Computed values

Calculations on Cu₄O₃ (space group #141) with PBE0 yield a lattice constant a of 5.837 angstrom and a unit cell dimension c of 9.865 angstrom. In the lab, Cu4O3 (I41/amd) shows a = 5.837, c = 9.932 Å (diffraction).
With optB86b-vdW, we obtain for cubic perovskite CsSnCl₃ a ΔHf of -1.65 eV/atom.
Calculations on chalcopyrite CuGaS₂ with HSE06+D3 (remark: the highest polar mode's) yield a frequency of the q = 0 transverse optical mode of 385 cm-1.
Calculations on B1 CeN with RPBE yield a lattice constant a of 5.092 angstrom. When it is measured, a = 5.01 Å (NaCl type, structure type probable).